DFT results

rev-vdW-DF2 gives Pt1 Te1 (No. 166) (+0.5% biaxial strain parallel to (0001)) a cell volume per atom of 23.3 Å3/atom. In the lab, unstrained Pt1 Te1 (R-3m) shows a volume of 22.65 Å³/atom (diffraction). DFT (PBE) gives α-zirconium monosilicide (No. 62) (+1.5% biaxial strain parallel to (010)) a cell volume per atom of 18.1 Å3/atom. When unstrained ZrSi (Pnma) is measured, the volume is 17.41 Å³/atom (diffraction). r2SCAN meta-GGA predicts that Co2 Pd1 Ru1 Si8 (No. 25) has a heat of formation of -0.33 eV atom⁻¹. HSE06 hybrid DFT predicts that 4H-SiC (P63mc) (-1.6% uniaxial strain along [0001]) has a computed E$_{gap}$ of 3.27 eV. Experimentally, unstrained SiC (4H, P63mc) has a band gap of 3.3 eV. DFT (PBEsol) predicts that Ge1 O8 Si1 Sn2 (No. 65) (under uniaxial strain of +2.4% in the [001] direction) (remark: doubtful) has an ε(0) of 14.4. DFT-LDA gives ordered Sn$_{1.5}$Ge$_{0.5}$C (No. 156) (remark: doubtful: it includes the strain energy of another functional's geometry) a heat of formation of 0.77 eV atom⁻¹. DFT-LDA gives Hg1 Se1 Te1 Zn1 (No. 160) an elastic stiffness coefficient c$_{44}$ of 17.36 GPa, an isotropic Poisson ratio (VRH) of 0.341, a longitudinal acoustic velocity (polycrystalline average) of 3.418 km/s, a S-wave velocity of the polycrystalline material of 1.679 km/s and a Debye temperature from elastic wave velocities of 185.7 K. PBE+D3(BJ) gives Mo2 S1 Se7 W2 (No. 156) an a-axis lattice constant of 3.263 Å, a unit-cell parameter c of 25.34 Å, a density of 8.133 g cm⁻³, an average nearest-neighbor distance of 2.511 Å, a minimum first-shell distance around S of 2.417 Å and a first-shell S bond distance (max.) of 2.417 Å.